DFT results

r2SCAN+D3(BJ) predicts that the neutral Cu vacancy in Cu4Au [No. 12] (30-atom cell) has a DOS near EF (about ±0.4 eV) of 0.279 states/eV per atom. GGA-PBEsol predicts that Bi at the Ge position in thortveitite-type scandium digermanate [No. 12] (1 in 6) has a substitution energy E_sub of 3.96 eV. r2SCAN+rVV10 gives the neutral O vacancy in SnBa3O [No. 74] (30-atom cell, from the pure elements) an E_form of 6.65 eV. r²SCAN gives hcp cobalt metal a DOS near EF (about ±0.4 eV) of 0.813 states/eV per atom, a spin polarisation in the vicinity of the Fermi level of -68.16 % and a maximum atom-resolved spin moment of 1.738 μ_B. Experimentally, it has an ordered moment of 1.71 μB (powder, for Co).